Calculated properties

| compound | symmetry | case | method | result | lab value |
|---|---|---|---|---|---|
| Zr2CO | C2/c, monoclinic | - | r²SCAN | ħω_p (r²SCAN) 4.98 eV; r2SCAN resistivity of a square wire of width 8 nm at 300 K 26.7 uOhm cm; electron-phonon resistivity at 77 K in the Ziman approximation 2.06 uOhm cm; Drude momentum relaxation time at T = 300 K calculated with r²SCAN 8.1 fs; r2SCAN phonon-limited TCR at 300 K 0.429 % per K; maximum-to-minimum directional resistivity ratio from the r²SCAN functional 3.34 | - |
| rock-salt lead telluride | Fm-3m, cubic | - | r2SCAN+rVV10 | volume 34.2 Å³ per atom | volume = 33.60 Å³/atom (diffraction) |
| Ca3Mo2O7 | Cc | - | r2SCAN+U | maximum magnetic moment on an individual atom 1.05 Bohr magnetons; magnetic polarization J 0.00 T; energy by which FM order is favored over the best competing order -39 meV per magnetic atom | - |
| Zn8Si18O41(BO3)2 | C2, monoclinic | - | r²SCAN | bulk modulus B_0 41 GPa | - |
| NaAg3Ti2Se6 | P31m, trigonal | - | r2SCAN+rVV10 | total magnetic moment per atom 0.00 μB per atom | - |
| RbAg2TaTe4 | Pna21, orthorhombic | - | r²SCAN | shear modulus 6 GPa; tensile modulus 16 GPa | - |
| Sm4Ni10As7 | P-6, hexagonal | - | r2SCAN+rVV10, from the Fermi surface | ⟨ω_p⟩ 1.70 eV | - |
| BiTaO4 (bismuth tantalate) | C2/c, monoclinic | - | r2SCAN+rVV10 | calculated electronic band gap 3.29 eV | BiTaO4 (P-1): band gap = 2.77 eV (powder, UV-visible diffuse reflectance) |
| Zr2AsSe | P4/mmm | (001) surface | r²SCAN | surface energy γ 0.38 J m-2 | - |
| LiIn4P3TeS | Imm2 | (001) surface | r2SCAN+rVV10 | surface energy γ 0.49 J m-2 | - |
| alpha-PbO2-type titanium dioxide | - | - | r2SCANh, of the electrons alone, at long wavelengths | linear birefringence 0.218; refractive index 2.485 | TiO2 (phase not stated): refractive index = 2.555 (single crystal, at 690.7 nm, 298 K); TiO2 (rutile, P42/mnm): size of the birefringence = 0.287 (at 589 nm) |
| Cr3Tc2C4(20-23) | P63/mmc, hexagonal | NM calculation | r²SCAN | surface energy γ 3.37 J m-2 | - |
| Ta3Ru | Fm-3m, cubic | spin-orbit: if heavy | the Boltzmann equation for a metal (r2SCAN, scaled by Ziman's formula, with PBEsol's spin-orbit correction) | electron-phonon resistivity at 77 K in the Ziman approximation 1.48 uOhm cm | - |
| Pd8SiS | P-4 | - | GGA-PBEsol | total magnetic moment per atom 0.00 μB per atom | - |
| FePt3Be2 | P4/mmm, tetragonal | - | r2SCAN+DMFT at 600 K with a fixed double counting, paramagnetic, with an assumed rate for phonons | ρ(T = 600 K) calculated within DMFT 96 uOhm cm; thermopower S (DMFT, PM phase, 600 K) 10 μV/K | - |
| CaPb3S4 | Pm-3m | - | r²SCAN | crystal density 6.34 g cm⁻³; energy above the convex hull of competing phases 14 meV per atom; cohesion energy 3.89 eV per atom | - |